SnSi3CGe3 (space group Cm, monoclinic), (0 1 0) surface plane, 3.8 Å film by BLYP (remark: doubtful: it includes the strain energy of another functional's geometry) -> surface energy σ 0.54 J m⁻²
ordered Ge0.5Si0.5O2 (space group P-421m, tetragonal), (1 0 0) surface plane, 8.6 Å film by PBE+D3 (remark: doubtful: it includes the strain energy of another functional's geometry) -> surface energy σ 1.15 J m⁻²
B2NAs (space group Pm) by GFN1-xTB (tight binding) (remark: doubtful: this method may have relaxed the cell to another structure than the given one) -> density of states within about 0.4 eV of the Fermi energy 0.182 states/eV per atom
gallium phosphide, (110)-oriented slab, about 10 Å thick, with Sb for the outermost P by DFT-PBE (remark: doubtful) -> density of states within about 0.2 eV of the Fermi energy 0.046 states/eV per atom
La2GaAlO6 (space group I4/m), (100) surface, 10.8 Å film by DFT-PBEsol -> average distance from each atom to its closest neighbor 1.984 Å, slab thickness between the outermost nuclei 10.12 Å, smallest interatomic separation 1.811 Å
chalcopyrite copper gallium diselenide by DFT-PBEsol -> highest zone-center phonon frequency of the computed cell 243.7 cm⁻¹
IrPtSi2 (space group P21/m, monoclinic), (0 1 0) surface plane, 7.1 Å film by SCAN -> density of states within about 0.2 eV of the Fermi energy 0.407 states/eV per atom
copper chromium diselenide (space group R3m, rhombohedral), (11-20) surface plane, 7.4 Å film by DFT-PBEsol -> density of states within about 0.2 eV of the Fermi energy 0.230 states/eV per atom, spin polarisation near the Fermi level 99.92 %, maximum site-projected spin moment 2.920 μ_B
VTeSe, vanadium-site Ta in a sheet, 25% Ta by DFT-r2SCAN -> density of states within about 0.4 eV of the Fermi energy 0.227 states/eV per atom, spin polarisation near the Fermi level -15.00 %, net μ_spin per cell 3.976 μ_B, maximum site-projected spin moment 1.190 μ_B
D023 hafnium trialuminide by MACE-MPA-0 (machine-learned potential) -> atomic volume 16.9 Å³ per atom
Mg2ZnCl6 (space group C2/m), sheet, 1 layer by r2SCAN+D3(BJ) -> hole conductivity effective mass (directional harmonic mean) 1.450 m₀
ZrTiSnSe6 (space group Cm, monoclinic), two-dimensional structure, 2 layers by PBE+D3(BJ) -> E_vac − E_VBM 5.55 eV
fluorite-type SrCl2 (space group Fm-3m), (110) surface, 12.2 Å film by DFT-PBEsol -> computed direct band gap 4.609 eV; vs experiment: bulk SrCl2 (Fm-3m): band gap 7.5 eV (Cl K and L2)
CoCuAl (space group F-43m, cubic), Cu-site Mn, 1 in 8 by DFT-PBEsol -> energy of substitution -0.07 eV
wurtzite boron nitride, (11-20) surface plane, 7.7 Å film by DFT-PBE -> E_vac − E_VBM 6.62 eV
MoW5 (space group Cmmm, orthorhombic), (0 1 0) surface plane, 20.2 Å film by DFT-PBE -> work function Φ 4.84 eV
In4AlGaAs6 (space group Cm, monoclinic) by DFT-PBEsol -> computed HOMO-LUMO energy gap ΔEHL 0.019 eV
Al2PSb (space group R3m), (11-20) surface, 8.3 Å film by PBE+D3 -> computed energy gap 0.97 eV
wurtzite CdSe (space group P63mc), (10-10) surface, 14.9 Å film by DFT-PBEsol -> conduction band minimum below the vacuum level 4.67 eV; vs experiment: CdSe (P63mc): electron affinity 4.95 eV (approximate value)
Ta3Ge5Si (space group C2, monoclinic), Ta-site Zr (next to 7 Ge and 3 Si), 1 in 9 by DFT-PBEsol -> density of states within about 0.4 eV of the Fermi energy 0.310 states/eV per atom
TiGeSi (space group C2/c), (100) surface, 8.5 Å film by DFT-PBEsol -> work function Φ 4.27 eV
CoNiSi2 (space group Pmn21, orthorhombic), (0 1 0) surface plane, 15.6 Å film by DFT-PBE -> computed energy gap 0.00 eV
gamma-Ge3N4 (space group Fd-3m), neutral Ge vacancy (4-fold site), 28-atom cell by DFT-PBEsol -> average outward movement of the atoms coordinating the defect site 0.274 Å, largest atomic shift in the host crystal 0.284 Å
Sn2S3Se (space group Pm), sheet, 2 layers by vdW-DF-cx -> E_vac − E_VBM 6.27 eV
Ta3Nb3C2N (space group P3, trigonal) by LAK (remark: doubtful: it includes the strain energy of another functional's geometry) -> formation energy -0.76 eV per atom
YbMg2Sb2 (space group P-3m1), (0001) surface, 7.4 Å film by HSE03 (remark: 4f levels left out) -> conduction band minimum below the vacuum level 2.32 eV
RhCo4 (space group I4/m) by DFT-r2SCAN -> density of states within about 0.2 eV of the Fermi energy 0.832 states/eV per atom, spin polarisation near the Fermi level -65.46 %, maximum site-projected spin moment 1.942 μ_B
NaAgLi2Se2 (space group P-4m2, tetragonal) by PET-OMat-S (machine-learned potential) -> K0 35 GPa
HfZrS2Se2 (space group Cm, monoclinic), two-dimensional structure, 1 layer by SevenNet-l3i5+D3(BJ) (machine-learned potential) -> cleaving energy 0.42 J m⁻²
ordered ZnSe0.6Te0.4 (space group Imm2, orthorhombic) by DFT-PBE -> formation energy -0.62 eV per atom
Li4Ag4S3O (space group Imm2, orthorhombic) by SevenNet-0 (machine-learned potential) -> atomic volume 20.7 Å³ per atom
InGaO3 (space group P63/mmc), P substituting for O (3-fold site), 1 in 18 by PW91 (remark: doubtful: it includes the strain energy of another functional's geometry) -> energy of substitution 5.57 eV